Computed values

Li<sub>4</sub>GeO<sub>3</sub>(O<sub>2</sub>) (No. 31) by evGW0 -> computed band gap 4.90 eV
HfNiGe (No. 62) by r²SCAN -> volume per atom 15.1 Å3/atom
CuP2O6 (I4122) by GGA-PBE -> volume per atom 27.8 Å3/atom; vs measured: CuP2O6 (C2/c): volume = 11.86 Å³/atom (diffraction)
RbCaCl<sub>3</sub> (No. 167), start: r²SCAN by G₀W₀@r²SCAN -> smallest direct quasiparticle gap from G0W0 on top of r2SCAN 8.64 eV, energy of the minimum direct gap above E<sub>g</sub> in r²SCAN-based G₀W₀ 0.02 eV
RbBe<sub>2</sub>PS (No. 107), gap: G0W0, wavelength: 589, thickness: 500 by r²SCAN with independent particles and G0W0's gap, at 589 nm -> index of refraction at λ = 589 nm (if hν is below the direct bandgap) 2.28, optical birefringence at λ = 589 nm (provided ħω is below the direct bandgap) 0.094
RaCdSnTe<sub>4</sub> (No. 82) by r²SCAN -> density ρ 5.58 g/cm3, energy above the lowest-energy combination of other phases 22 meV atom⁻¹, energy of cohesion 2.95 eV per atom
V2O5 (Fdd2) by r²SCAN+rVV10 -> volume per atom 16.0 Å3/atom; vs measured: V2O5 (Pmmn): volume = 12.91 Å³/atom (diffraction)
Pa<sub>2</sub>Rh<sub>6</sub>B (No. 225) by r²SCAN -> volume per atom 15.3 Å3/atom